Simulation summary

formula & symmetry & case & measured & functional & remark & result \\
\hline
rubidium barium silver bromide (RbBa$_2$AgBr$_6$) & No. 146 & - & - & PBEsol & - & elastic tensor component C$_{33}$ 20.15 GPa; elastic tensor component C$_{44}$ 5.23 GPa; isotropic Poisson ratio (VRH) 0.402; aggregate compressional wave velocity V$_P$ 2.473 km/s; v$_t$ (polycrystal) 1.002 km/s; Debye temperature from elastic constants 100.5 K \\
9R perovskite barium metasilicate & - & -1.5% uniaxial strain along [1-100] & unstrained BaSiO3 (P212121): static permittivity = 11.1 (polycrystal, 92.4% dense, Hakki-Coleman resonator) & r²SCAN+D4 & - & static dielectric constant 19.2 \\
francium palladium hydride (Fr$_2$PdH$_6$) & No. 225 & at 2 GPa & - & PET-MAD-S 1.6 (machine-learned potential) & - & mean atomic volume 20.3 Å³ per atom \\
Pt2 S2 Te4 Zr1 & No. 156 & - & - & r²SCAN+rVV10 & - & lowest optical-branch frequency at the BZ center (negative for an imaginary mode) 24.30 1/cm \\
chromium nickel sulfide (CrNi$_3$S$_4$) & No. 215 & - & - & MACE-MPA-0 (machine-learned potential) & - & Voigt–Reuss–Hill shear modulus 19.34 GPa; Young's modulus E in the Hill approximation 52.13 GPa; elastic tensor component C$_{11}$ 105.3 GPa; elastic tensor component C$_{12}$ 32.84 GPa; elastic tensor component C$_{44}$ 12.35 GPa; isotropic Poisson ratio (VRH) 0.348 \\
Hf2 N2 S1 & No. 164 & - & - & PBEsol & - & mean atomic volume 14.0 Å³ per atom \\
Cu2 Mn1 S2 Se2 Ti1 & No. 42 & - & - & HSE06 & not the ground state & lowest optical-branch frequency at the BZ center (negative for an imaginary mode) 55.68 1/cm \\
CdZn3Se3Te & P3m1 & - & - & Stillinger-Weber (force field) & without LO-TO splitting & highest optical phonon frequency at Γ 323 1/cm \\
zirconium platinum selenide (Zr$_3$PtSe$_8$) & No. 164 & - & - & r²SCAN+D3(BJ) & - & lowest optical-branch frequency at the BZ center (negative for an imaginary mode) 17.56 1/cm \\
intermetallic FePt$_2$ & No. 12 & - & - & AM05 & - & total magnetic moment per atom 1.18 μ_B/atom \\
MgMoIr2 & P4/mmm & - & - & PET-OMat-S (machine-learned potential) & - & formation enthalpy -0.36 eV atom⁻¹ \\
scandium zinc gallium oxide (ScZn$_3$GaO$_6$) & No. 160 & - & - & PBEsol & - & electron effective mass 0.28 mₑ \\
Au1 Cl2 I1 K2 Rb2 & No. 10 & - & - & r2SCAN & - & directionally averaged hole effective mass (harmonic mean) 1.742 mₑ; Γ-point frequency of the computational cell's topmost phonon branch 137.9 1/cm; mixing energy relative to Rb$_4$AuICl$_2$ and K$_4$AuICl$_2$ in the P2/m structure 10.65 meV/atom \\
niobium molybdenum boride (NbMoB$_2$) & No. 26 & - & - & PBEsol & - & incompressibility 302 GPa \\
CaGaPO & P3m1 & - & - & PBEsol on HSE06 bands + spin-orbit coupling & - & orientation-averaged electron mobility at room temperature 113.5 cm²/(V s); basal-plane electron mobility at room temperature 150.7 cm²/(V s); electron mobility (∥ c, 300 K) 39.19 cm²/(V s); 300 K hole mobility μ$_p$, avg. over crystal directions 79.58 cm²/(V s); μ$_h$ (⊥ c, 300 K) 110.3 cm²/(V s); hole mobility parallel to c at room temperature 18.03 cm²/(V s) \\
intermetallic InCoCu$_2$Sn$_8$ & No. 139 & - & - & optB86b-vdW & - & density of electronic states g(E) within roughly 0.4 eV on either side of the Fermi level 0.548 states/eV per atom \\
In3NbTe2 & I4/mmm & - & - & r2SCAN & without LO-TO splitting & highest optical phonon frequency at Γ 235 1/cm \\
Ag2CuSiSSe3 & Cm & on the lattice of Ag2CdSiSSe3 & - & r2SCAN & - & density of electronic states g(E) within roughly 0.2 eV on either side of the Fermi level 0.757 states/eV per atom \\
spinel ZnGa2O4 & Fd-3m & - & static permittivity = 10.5 (microwave Hakki-Coleman resonator) & r2SCAN & - & static dielectric constant 10.5 \\
Ca2 Ge1 Se4 Sn1 & No. 10 & -2.25% biaxial strain in the (001) plane, other dimensions held & - & DD-PBE0 & - & theoretical smallest valence-to-conduction band gap at the same k-point 1.450 eV \\
zinc-blende cadmium oxide & - & - & - & PBEsol & - & average κ$_L$ at room temperature 15.59 W m-1 K-1; mean κ$_{lat}$ of the monoisotopic crystal at room temperature 16.18 W m-1 K-1 \\
intermetallic WCo$_3$Cu$_2$ & No. 123 & - & - & PBEsol+DMFT & - & long-time d-shell moment in the paramagnet (maximum over sites) 1.317 Bohr magnetons; largest instantaneous d-shell moment m$_{inst}$ 1.745 Bohr magnetons; quasiparticle mass enhancement 3.006 \\
Br1 Mg1 Sb1 Se2 & No. 12 & - & - & HSE06 & without LO-TO splitting & highest optical phonon frequency at Γ 271 1/cm \\
ordered ScMg$_{0.5}$Zn$_{0.5}$ & No. 123 & - & - & HSEsol & doubtful & average band velocity magnitude at E$_F$ 3.402 10⁵ m/s \\
intermetallic SrCuPb & No. 109 & - & - & PBEsol & - & lowest optical-branch frequency at the BZ center (negative for an imaginary mode) 47.14 1/cm \\
GeSi7 & I-42m & - & - & M11 & - & theoretical smallest valence-to-conduction band gap at the same k-point 5.227 eV \\
intermetallic Nb$_2$PtNi & No. 123 & - & - & PET-OMat-S (machine-learned potential) & - & mean atomic volume 15.5 Å³ per atom \\
scandium gallium oxide (Sc$_6$Ga$_2$O) & No. 225 & - & - & rev-vdW-DF2 & - & mean atomic volume 18.3 Å³ per atom \\
WTiMo2Te8 & Pmm2 & - & - & vdW-DF-cx & doubtful: the cell's symmetry or starting geometry may have kept it from a lower structure & density of electronic states g(E) within roughly 0.4 eV on either side of the Fermi level 0.489 states/eV per atom \\
ordered In$_{0.6}$Al$_{0.4}$Sb & No. 119 & - & - & r2SCAN & - & mean atomic volume 32.8 Å³ per atom \\
In2 O8 Sn1 Te1 & No. 65 & at 6 GPa & - & PBEsol & without LO-TO splitting & highest optical phonon frequency at Γ 766 1/cm \\
Cd2 Pb4 S1 Se5 & No. 12 & - & - & r2SCAN & doubtful & electron effective mass 0.17 mₑ \\